Simulation summary

Task: estimate the r²SCAN result for S1 Se1 Zn2 (space group P-4m2, tetragonal) (+0.8% equibiaxial strain in (110)).
Answer: calculated smallest direct gap 1.975 eV

Q: What does PBE give for Au1 In1 Sn3 (space group Cc, monoclinic) (-1.5% strain applied along the [001] axis)?
A: The mean atomic volume is 26.1 Å³ per atom.

Task: estimate the PBEsol result for Ca1 Cu2 O4 (space group I4_1/a, tetragonal) (-3% equibiaxial strain in (001)) (remark: doubtful).
Answer: directional harmonic mean hole mass ⟨1/mh*⟩⁻¹ 3.547 m_e

Q: What does r²SCAN give for WRu3O8 (space group Pmmm)?
A: The density of states N(E) averaged over approximately EF ± 0.4 eV is 0.667 states/eV per atom.

Q: What does SevenNet-l3i5 (machine-learned potential) give for F1 In2 P1 (space group P4/nmm, tetragonal) (remark: without LO-TO splitting)?
A: The highest Γ-point phonon frequency is 238 cm^-1.

Task: estimate the r²SCAN result for Li2 Mo2 O8 V1 (space group P1, triclinic).
Answer: calculated k-mesh bandgap (can be wider than the actual bandgap, values under 0.1 eV given as 0) 0.12 eV

Experimentally, Sn3PO4F3 (R3) has an optical gap of 4.31 eV (at room temperature, by diffuse reflectance, on a powder).
Task: estimate the PBE result for Sn3PO4F3 (space group R3) (+1.6% uniaxial strain along [1-100]).
Answer: calculated smallest direct gap 3.977 eV

Task: estimate the r²SCAN result for C1 Si4 Sn1 (space group P3m1, trigonal) (+0.8% equibiaxial strain in (0001)).
Answer: energy relative to the unstrained structure 1.053 meV/atom and mean biaxial stress (tension positive) 1.273 GPa

Task: estimate the MACE-MPA-0 (machine-learned potential) result for ScCdInO4 (space group Imma) (-1.5% uniaxial strain along [100]).
Answer: mean atomic volume 13.9 Å³ per atom

Task: estimate the r²SCAN result for Mo3 N4 W1 (space group Cmce, orthorhombic) (remark: doubtful: the cells may differ in a second way, such as a distortion that only some of them made, so their differences needn't come from the stated change).
Answer: density of states N(E) averaged over approximately EF ± 0.4 eV 0.457 states/eV per atom

Q: What does r²SCAN give for Al1 C1 N1 Zr1 (space group P4/mmm, tetragonal)?
A: The lowest zone-center optical phonon frequency (negative if imaginary) is -109.2 cm^-1.

Q: What does r²SCAN give for Al2 Ca1 Si2 (space group P-3m1, trigonal) (+2% equibiaxial strain in (0001))?
A: The density of states N(E) averaged over approximately EF ± 0.2 eV is 0.109 states/eV per atom, the energy relative to the unstrained structure is 8.691 meV/atom and the mean biaxial stress (tension positive) is 3.203 GPa.

Q: What does CHGNet 0.3.0 (machine-learned potential) give for Be2 Pt1 Ru1 (space group P4/mmm, tetragonal) (under 6 GPa pressure)?
A: The lowest zone-center optical phonon frequency (negative if imaginary) is 59.24 cm^-1.

Task: estimate the MACE-MPA-0 (machine-learned potential) result for BAlSb2 (space group P-4m2) (+2.4% uniaxial strain along [110]).
Answer: lowest zone-center optical phonon frequency (negative if imaginary) 80.62 cm^-1

Task: estimate the PET-MAD-S 1.6 (machine-learned potential) result for Ag5 Cu1 Sn2 (space group Pm, monoclinic) (-1.5% [001] uniaxial strain, lateral dimensions fixed).
Answer: energy relative to the unstrained structure 1.331 meV/atom and uniaxial stress σ (positive in tension) -1.627 GPa

Task: estimate the r²SCAN result for Ag1 Bi1 In1 (space group Imm2, orthorhombic) (+2% strain applied along the [010] axis) (remark: doubtful).
Answer: energy relative to the unstrained structure 0.724 meV/atom

Q: What does PBE+U give for LiNiRhO4 (space group Imma)?
A: The formation energy is -1.45 eV/atom.

Task: estimate the LDA result for GeSi2N4 (space group R3m) (+3.6% biaxial strain in the (11-20) plane).
Answer: mean atomic volume 9.2 Å³ per atom

Q: What does HSE06 give for a two-dimensional structure of Ba1 F8 Pb1 Sn2 (in-plane strain: +1.5%, biaxial)?
A: The E_vac − E_CBM is 1.37 eV.

Q: What does PBEsol give for HfO2 (space group P42/nmc) (+2% uniaxial strain along [001])?
A: The energy relative to the unstrained structure is 3.800 meV/atom and the uniaxial stress σ (positive in tension) is 5.885 GPa.

Task: estimate the PBEsol result for Ag1 Fe1 In1 Pd1 (space group F-43m, cubic) (under 2 GPa pressure).
Answer: total magnetic moment per atom 0.79 μ_B/atom

Q: What does r²SCAN+D4 give for Cu3 K1 O2 (space group R-3m, rhombohedral)?
A: The directional harmonic mean hole mass ⟨1/mh*⟩⁻¹ is 2.977 m_e.

Task: estimate the rigid-ion Morse (force field) result for O8 Ti3 Zr1 (space group P2/m, monoclinic) (-3% equibiaxial strain in (100)).
Answer: mean atomic volume 10.7 Å³ per atom

Task: estimate the PBEsol result for Al1 Ga1 Ni1 Ru1 (space group P4mm, tetragonal) (-3% equibiaxial strain in (001), other strain components zero).
Answer: density of states N(E) averaged over approximately EF ± 0.2 eV 0.341 states/eV per atom, ⟨vF⟩ 5.455 10⁵ m/s, energy relative to the unstrained structure 33.71 meV/atom and mean biaxial stress (tension positive) -15.28 GPa